Computed values

Formula; Symmetry; Case; Method; Remark; Volume [Å³/atom]; experiment
baddeleyite-type TiO₂; -; -; DFT (PBEsol); -; 9.6; volume = 8.68 Å³/atom (diffraction)
Co4GeSi3; R3; at 4 GPa; GFN1-xTB (tight binding); -; 11.4; -
NbTaTi₂N₄; R3m; -; DFT (PBEsol); -; 9.9; -
ordered TiSe₀.₅S₀.₅; Imm2; (100) in-plane biaxial strain of -0.75%; DFT-LDA; -; 14.9; -
Ga2H3P3O9; P63/m; -; r²SCAN+rVV10; -; 11.3; volume = 11.55 Å³/atom (diffraction)
Ba₃Si₄; P4₂/mnm; -; DFT (PBEsol); -; 29.7; -
CoPtFeMn; P4mm; (100) in-plane biaxial strain of +1.2%; DFT (PBEsol); doubtful; 12.6; -
Ni₂MgP; Pnma; ε_[001] = -0.5%, uniaxial; DFT (PBEsol); -; 12.4; -